Calculated properties

| Crystal | Space group | System | Theory | Remark | Result | experimental value |
|---|---|---|---|---|---|---|
| AlCr₆SiC₄ | P6̄m2 | - | PBEsol | - | density of states within about 0.4 eV of the Fermi level 0.992 states/eV per atom; spin polarisation near the Fermi level 15.12 %; largest spin moment on one atom 0.836 μB | - |
| Hf₃Si₃N₈ | R3 | - | GLLB-SC | doubtful | electron effective mass 1.09 electron masses | - |
| SiO2 | I4/mmm | at 6 GPa | BKS (force field) | - | volume 16.9 Å³ per atom | SiO2 (P3221) at ambient pressure: volume 12.58 Å³/atom (298 K, diffraction) |
| ScAgF₄ | R3̄m | - | LDA | - | electron effective mass 0.61 electron masses | - |